First-principles data

compound, space group, case, theory, remark, result, measured
chalcopyrite CuGaS2, -, -, HSE06, -, calculated energy band gap 2.20 eV, band gap = 2.43 eV (chalcopyrite)
WIrCoCu, F-43m, -, PBEsol+SOC, doubtful, electronic DOS in a window of about ±0.2 eV centered on the Fermi energy 0.634 states/eV per atom; largest atomic spin magnetic moment 0.897 μB, -
VRuCoAg, Pmmm, -, r2SCAN, doubtful, volume 13.8 A^3/atom, -
V2Ni7, C2/m, -, SevenNet-l3i5 (machine-learned potential), -, incompressibility 206 GPa, -
Pd3Mn7, C2/m, -, PBEsol+DMFT, -, calculated energy band gap 0.00 eV, -
Nb4CuTe8, F-43m, at the lattice parameters of V4CuTe8, LDA, -, electronic DOS in a window of about ±0.4 eV centered on the Fermi energy 0.798 states/eV per atom, -
W2MoSe4Te2, P3m1, "biaxial ε∥ = +0.75%, (0001) plane", SevenNet-0+D3(BJ) (machine-learned potential), -, strain energy Es 1.495 meV/atom; direction-averaged in-plane stress σip (positive for tension) 1.446 GPa, -
Co7Ir, I4/mmm, -, PBEsol, -, volume 11.1 A^3/atom, -